[DFT-PBEsol] TiTaRe2Mo2 (space group Imm2, no. 44), at a pressure of 20 GPa: volume = 15.2 Å^3/atom
[DFT-PBEsol] TaNb2MoC4 (space group P-1, no. 2), P-1-ordered: volume = 10.8 Å^3/atom
[DFT-r2SCAN] NaLiSnTeO6 (space group R3, no. 146): volume = 12.2 Å^3/atom
[DFT-r2SCAN] Hf2PbC MAX phase: volume = 17.9 Å^3/atom
[MACE-MPA-0 (machine-learned potential)] In2BiTe (space group R-3m, no. 166): volume = 31.0 Å^3/atom
[r²SCAN+D3(BJ)] C7H5P (space group Pc): volume = 11.9 Å^3/atom
[DFT-r2SCAN] Na4Ba2SrCaBi4 (space group C2/m, no. 12): volume = 34.1 Å^3/atom
[DFT-HSE06] BeZnSe2 (space group Cm, no. 8): volume = 19.9 Å^3/atom
[PET-OMAD-S (machine-learned potential)] Mo2Au (space group I4/mmm), at 15 GPa: volume = 14.9 Å^3/atom
[DFT-PBEsol] Au7Cu2In2 (space group Immm, no. 71): volume = 17.4 Å^3/atom
[r²SCAN+D3(BJ)] C8H7BrO2 (space group P-1), +2% biaxial strain in the (001) plane: volume = 10.6 Å^3/atom; vs expt.: unstrained C8H7BrO2 (P-1): volume 10.70 Å³/atom (173 K, diffraction)
[DFT-HSE06] W (space group Pm-3n, no. 223): volume = 16.1 Å^3/atom; vs expt.: volume 16.42 Å³/atom (diffraction)
[DFT-r2SCAN] TiAlO3 (space group R-3, no. 148): volume = 9.5 Å^3/atom
[DFT-r2SCAN] K2AuCuSe2 (space group C2/m, no. 12), (010) biaxial strain, ε = +1.5%: volume = 31.8 Å^3/atom
[rVV10+SOC] CePtSi (space group I41md, no. 109), at a pressure of 4.5 GPa: volume = 20.6 Å^3/atom
[PET-OMat-S (machine-learned potential)] La3FeAl2O9 (space group Cmmm, no. 65), -0.8% axial strain in the [010] direction: volume = 11.1 Å^3/atom